Simulation summary

Q: What does GGA-PBE give for a sheet of MoS2?
A: The minimum optical phonon frequency ω_min at the Γ point (imaginary modes negative) is 277.9 cm⁻¹.

Q: What does GGA-PBE give for HgS2Sb (R-3m, #166) (cell parameters taken from AuSbS2)?
A: The mean nearest-neighbour distance is 2.740 angstrom and the mean Hg-site bond distance (CN = 6) is 2.797 angstrom.

Task: estimate the PET-OMat-S (machine-learned potential) result for CoSi2V (P4/mmm, #123).
Answer: formation energy from the elements -0.34 eV per atom

Task: estimate the optB88-vdW result for δ′-niobium(III) nitride.
Answer: atomic volume 11.0 A^3/atom
In experiments on it, the volume is 10.55 Å³/atom (diffraction).

Q: What does GGA-PBE give for HgMnTe2 (Cm, #8)?
A: The atomic volume is 34.2 A^3/atom.

Q: What does MACE-MPA-0+D3(BJ) (machine-learned potential) give for ZrSiO4 (P4/nbm) (+4.5% shear strain between [100] and [001])?
A: The E_strained − E_unstrained is 5.852 meV per atom and the σ_shear is 4.192 GPa.

Q: What does r²SCAN give for beta-iron monoboride (spins antiparallel between neighbouring (010) planes) (remark: doubtful: it includes the strain energy of another functional's geometry)?
A: The relative energy vs. the run started from ferromagnetic order is 81.97 meV per Fe atom.

Task: estimate the GGA-PBE result for HfO8SiZr2 (Amm2, #38).
Answer: average electron effective mass 0.77 m_0